Computed values

| Compound | Space group | Case | Functional | Remark | Result | measured |
|---|---|---|---|---|---|---|
| MgYCuZn | F4̄3m | - | DFT-r2SCAN | without LO-TO splitting | highest zone-center phonon 232 cm⁻¹ | - |
| Hg₄SSe₃ | R3̄m | - | PET-OMat-S (machine-learned potential) | - | formation energy -0.02 eV per atom | - |
| NiCN2 | P-6m2 | - | AM05 | - | magnetic moment 0.00 μB per atom | - |
| Pt₃TeSSe₄ | P3m1 | - | r²SCAN+D3(BJ) | - | lattice constant a 3.754 Å; lattice constant c 15.61 Å; density 9.248 g/cm³; mean distance to the nearest neighbour 2.519 Å; shortest distance from S to its first shell of neighbours 2.473 Å; longest distance from S to its first shell of neighbours 2.473 Å | - |
| AlIn₃N₄ | Pm3̄m | - | DFT-PBEsol | - | lowest optical phonon at the zone centre (negative if imaginary) -224.8 cm⁻¹ | - |
| Sc₂PdCu | P4/mmm | same cell size and shape as Sc₂PdAg | WC | - | density of states within about 0.2 eV of the Fermi level 0.836 states/eV per atom; mean Fermi velocity 4.387 10⁵ m/s | - |
| BaCuZnGa₂ | I4̄m2 | same cell size and shape as BaAuZnGa₂ | DFT (LDA) | - | density of states within about 0.2 eV of the Fermi level 0.643 states/eV per atom | - |
| W₆AlGe | Pm3̄ | - | DFT-HSE06 | - | volume 15.2 Å³ per atom | - |
| Ir₂Si | Fm3̄m | - | DFT-PBEsol | - | formation energy -0.46 eV per atom | - |
| Zr2TiAu | P4/mmm | +1.6% biaxial strain in the (100) plane, other dimensions held | PET-OMat-S (machine-learned potential) | - | lowest optical phonon at the zone centre (negative if imaginary) 79.61 cm⁻¹ | - |
| NbPdGe | I4mm | - | DFT-PBEsol | - | elastic Debye temperature 290.8 K | - |
| VTaCN | P31m | - | DFT (LDA) | - | density of states within about 0.4 eV of the Fermi level 0.461 states/eV per atom | - |
| NiAs-type NbS | - | - | DFT-r2SCAN | - | lattice constant a 3.298 Å; lattice constant c 6.628 Å; density 6.647 g/cm³; mean distance to the nearest neighbour 2.524 Å; shortest distance from Nb to its first shell of neighbours 2.524 Å; longest distance from Nb to its first shell of neighbours 2.524 Å | a = 3.32, c = 6.46 Å (NiAs type) |
| In3NP2 | P3m1 | - | MS1 | - | volume 22.4 Å³ per atom | - |
| MgRh2Al | P4/mmm | - | DFT (LDA) | - | lowest optical phonon at the zone centre (negative if imaginary) 132.7 cm⁻¹ | - |
| InSbSe₃ | Cmc2₁ | uniaxial [100] strain of +3%, laterally clamped | rVV10 | - | energy relative to the unstrained cell 6.091 meV/atom; uniaxial stress, positive in tension 2.233 GPa | - |
| SrLu₂S₂H₄ | I4/mmm | [100] axis strained uniaxially by +1% | r²SCAN0 | - | calculated band gap 2.11 eV | - |
| NbW2Mo9 | Immm | - | DFT-r2SCAN | - | density of states within about 0.4 eV of the Fermi level 0.535 states/eV per atom | - |
| PtPd3Mn4 | I4/mmm | -2.4% uniaxial strain along [100] | DFT-r2SCAN | - | calculated band gap 0.00 eV | - |
| IrPtNi₂Si₂ | P4mm | - | DFT-r2SCAN | - | volume 12.4 Å³ per atom | - |
| Sr2CaO3 | P-3m1 | - | DFT-PBEsol | - | static dielectric constant 18.3 | - |
| RuAl₅ | P6̄2m | - | DFT-PBEsol | - | phonon-limited resistivity at 300 K 33.8 μΩ cm | - |
| Ca2HgZnTe4 | R3m | - | PET-MAD-S 1.6 (machine-learned potential) | - | lowest optical phonon at the zone centre (negative if imaginary) -25.19 cm⁻¹ | - |
| Rb₂KTlCl₄ | P2/m | same cell size and shape as Rb₂KTlBr₄ | RS-DDH | - | calculated smallest direct gap 6.920 eV | - |
| Tl2In3Br3I2 | C2/m | - | DFT-r2SCAN | - | hole mass (harmonic mean over directions) 0.388 m_e; highest zone-centre vibration of the computed cell 91.53 cm⁻¹; energy of mixing from Tl5Br3I2 and In5Br3I2 in the C2/m structure 0.665 meV/atom | - |
| NaAlSe₂ | C2/c | (001) in-plane biaxial strain of +1.6% | DFT-r2SCAN | - | energy relative to the unstrained cell 1.034 meV/atom; mean in-plane stress, positive in tension 0.393 GPa | - |
| SnWS₂Se₂ | P6̄m2 | - | rVV10 | - | lowest optical phonon at the zone centre (negative if imaginary) -36.16 cm⁻¹ | - |
| TiRh₇ | Fm3̄m | +3% biaxial strain parallel to (001), zero out-of-plane strain | PET-MAD-S 1.6 (machine-learned potential) | without LO-TO splitting | highest zone-center phonon 211 cm⁻¹ | - |
| SrBaO₄ | C2/m | - | PET-MAD-S 1.6 (machine-learned potential) | - | lowest optical phonon at the zone centre (negative if imaginary) 88.01 cm⁻¹ | - |
| xenotime-type LuPO₄ | - | - | DFT-PBEsol | - | lowest optical phonon at the zone centre (negative if imaginary) 114.5 cm⁻¹; mean lattice thermal conductivity at 300 K 13.77 W/(m K); lattice thermal conductivity across the c axis at 300 K 12.50 W/(m K); lattice thermal conductivity along the c axis at 300 K 16.30 W/(m K); mean lattice thermal conductivity at 300 K with a single isotope of each element 13.79 W/(m K) | thermal conductivity 11.97 W/(m K) (polycrystal, 98% dense, 293 K, from thermal diffusivity and specific heat) |
| Rb₄Se₃S | P3m1 | - | DFT-PBEsol | - | elastic Debye temperature 152.4 K | - |
| VWPd₂ | Cmmm | - | DFT-PBEsol | - | bulk modulus 252 GPa | - |